First-principles data

Within DFT (PBE), tetragonal Zr2Al [#140] is found to have a lattice constant a of 6.853 Å, a lattice constant c of 5.378 Å, a density of 5.508 g/cm³, a mean distance to the nearest neighbour of 2.850 Å and a shortest distance between two atoms of 2.689 Å. Measurements on it find a = 6.854, c = 5.501 Å (powder, X-ray diffraction). Measurements on Zr2Al (phase not stated) find a density of 5.654 g/cm³ (X-ray density).
Within DFT (PBEsol), the point defect Mg_In in hexagonal Zr2InC [#194] (-3% biaxial strain in the (0001) plane (indexed on the ordered cell), 25% Mg doping) is found to have a lattice constant a of 3.225 Å, a lattice constant c of 15.39 Å, a mean distance from the doped site to its 12 nearest neighbours of 3.265 Å and a change in volume per atom of 1.315 %.
Within DFT (PBEsol), FeB-type HfSi is found to have a lattice constant a of 6.837 Å, a lattice constant b of 3.767 Å, a lattice constant c of 5.211 Å, a density of 10.22 g/cm³, a mean distance to the nearest neighbour of 2.573 Å and a shortest distance between two atoms of 2.455 Å. In the lab, it shows a = 6.889, b = 3.772, c = 5.223 Å (diffraction, on the paper's own axes) and a density of 10.27 g/cm³ (FeB type).
alpha-MgSO4 was studied in DFT (PBE), where its lattice constant a equals 5.216 Å, its lattice constant b equals 8.005 Å and its lattice constant c equals 6.599 Å. As measured, it has a = 5.169, b = 7.868, c = 6.467 Å (4 K, diffraction, on the paper's own axes).
rhombohedral Ga6As5Sb [#146] was studied in r2SCAN meta-GGA, where its lattice constant a equals 7.012 Å and its lattice constant c equals 20.04 Å.
Within DFT (PBE), orthorhombic GeSiO4 [#20] is found to have a lattice constant a of 7.180 Å, a lattice constant b of 7.189 Å, a lattice constant c of 7.113 Å, a density of 2.979 g/cm³, a mean distance to the nearest neighbour of 1.655 Å and a shortest distance between two atoms of 1.635 Å.
rhombohedral Cd2GeSiO6 [#146] was studied in r2SCAN meta-GGA, where its lattice constant a equals 4.999 Å and its lattice constant c equals 15.01 Å.
trigonal SnSi2 [#156] was studied in DFT (PBEsol), where its lattice constant a equals 4.091 Å and its lattice constant c equals 20.27 Å.